We ran DFT (PBE) on h-BN-type magnesium monoxide and found that its average volume per atom is 11.3 A^3/atom. Experiment gives MgO (Fm-3m) a volume of 9.35 Å³/atom (300 K, diffraction).
When orthorhombic TaW3Si3Ge (Pmm2) ((100) biaxial strain, ε = -2.4%) is calculated with DFT (PBEsol), the average volume per atom is 14.7 A^3/atom.
When tetragonal PSN (P4/mmm) is calculated with DFT (PBEsol), the average volume per atom is 13.2 A^3/atom.
We ran GFN1-xTB (tight binding) on tetragonal ordered Si0.5Sn0.5 (I-4m2) and found that its average volume per atom is 18.9 A^3/atom.
We ran rigid-ion Morse (force field) on tetragonal ordered Ge0.25Si0.75O2 (P-4) ((001) biaxial strain, ε = +2.4%) (remark: doubtful) and found that its average volume per atom is 18.2 A^3/atom.
We ran DFT (PBEsol) on cubic Mo-Cu-Pt compound Mo6CuPt (Pm-3) and found that its average volume per atom is 14.8 A^3/atom.
When tetragonal ordered Mo0.5W0.5O3 (P4mm) is calculated with PET-MAD-S 1.6 (machine-learned potential), the average volume per atom is 14.1 A^3/atom.
When tetragonal BaH2GeO4 (I-42d) is calculated with SevenNet-l3i5 (machine-learned potential), the average volume per atom is 13.2 A^3/atom.
We ran DFT (PBE) on rhombohedral Mg2SnGeO6 (R3) and found that its average volume per atom is 10.7 A^3/atom.
When hexagonal Tm-Ni-Ga-Al compound TmNi2Ga2Al (P6/mmm) is calculated with DFT (PBE), the average volume per atom is 15.6 A^3/atom.
We ran DFT (PBEsol) on monoclinic ordered TiSi0.25Ge0.75 (Cm) and found that its average volume per atom is 16.7 A^3/atom.
When rhombohedral yttrium gallium nitride (YGaN2) (R-3m) is calculated with PW91, the average volume per atom is 12.3 A^3/atom.
When rock-salt ScN (Fm-3m) (-3% biaxial strain in the (001) plane) is calculated with DFT (PBEsol), the average volume per atom is 10.6 A^3/atom. When unstrained ScN (Fm-3m) is measured, the volume is 10.94 Å³/atom (diffraction).
When hexagonal cadmium zinc silicide (CdZnSi) (P-6m2) (at 12 gigapascals) is calculated with PET-MAD-S 1.6 (machine-learned potential), the average volume per atom is 16.2 A^3/atom.
When tetragonal barium zirconium niobium oxide (Ba2ZrNbO6) (P4/mmm) ([001] axis strained uniaxially by -1.5%) is calculated with PET-MAD-S 1.6 (machine-learned potential), the average volume per atom is 14.2 A^3/atom.
When wurtzite gallium bismide is calculated with DFT (PBEsol), the average volume per atom is 31.6 A^3/atom.
We ran DFT (PBE) on rock-salt LiCl (Fm-3m) and found that its average volume per atom is 17.0 A^3/atom. Measurements on it find a volume of 17.00 Å³/atom (diffraction).
We ran PET-MAD-S 1.6 (machine-learned potential) on beta-HGaO2 (Pmn2_1) and found that its average volume per atom is 7.9 A^3/atom. Experimentally, HGaO2 (Pnma) has a volume of 8.21 Å³/atom (303 K, diffraction).
When GaAlAs2 (Cc) is calculated with DFT (PBEsol), the average volume per atom is 23.0 A^3/atom.
When trigonal ordered Sn0.5Ge0.25Si0.25 (P3m1) is calculated with PET-OMAD-S (machine-learned potential), the average volume per atom is 27.6 A^3/atom.
We ran DFT (PBE) on trigonal molybdenum ruthenium platinum silicide (Mo3RuPt2Si3) (P3m1) and found that its average volume per atom is 16.9 A^3/atom.
When monoclinic cobalt monoaluminide (P2/m) is calculated with PET-OMat-S (machine-learned potential), the average volume per atom is 12.0 A^3/atom.
We ran revTPSS on orthorhombic Ti-Ta-Hf-Al compound TiTaHfAl9 (Fmm2) and found that its average volume per atom is 16.0 A^3/atom.
When 3R-tungsten(IV) sulfide ((0001) biaxial strain, ε = -0.75%) is calculated with PBE+D3(BJ), the average volume per atom is 17.2 A^3/atom. Experiment gives unstrained WS2 (R3m) a volume of 17.74 Å³/atom (diffraction).
When orthorhombic strontium manganese oxide (Sr2Mn2O5) (Pbam) is calculated with DFT (PBEsol) (remark: not the ground state), the average volume per atom is 12.4 A^3/atom. In the lab, it shows a volume of 12.58 Å³/atom (diffraction).
We ran rev-vdW-DF2 on WBiF (P-6m2) (at 1 GPa) and found that its average volume per atom is 18.6 A^3/atom.
We ran DFT (PBE) on trigonal CSi3 (P-3m1) and found that its average volume per atom is 14.8 A^3/atom.
When beta-gallium monoselenide (P6_3/mmc) ((0001) biaxial strain, ε = -1%) is calculated with PBE+D3(BJ), the average volume per atom is 24.2 A^3/atom. When unstrained GaSe (P63/mmc) is measured, the volume is 24.24 Å³/atom (diffraction).
We ran PET-OMat-S (machine-learned potential) on tetragonal cobalt platinum silicide (CoPtSi2) (P4mm) and found that its average volume per atom is 13.1 A^3/atom.
We ran PBE+D3(BJ) on hexagonal ordered W0.25Mo0.75S2 (P-6m2) ((0001) biaxial strain, ε = +0.5%) and found that its average volume per atom is 17.4 A^3/atom.
We ran DFT (r2SCAN) on ε-Hf3N2 and found that its average volume per atom is 13.7 A^3/atom.
We ran DFT (PBE) on tetragonal Fe-Co compound FeCo3 (P4/mmm) ((100) biaxial strain, ε = +2%) and found that its average volume per atom is 11.5 A^3/atom.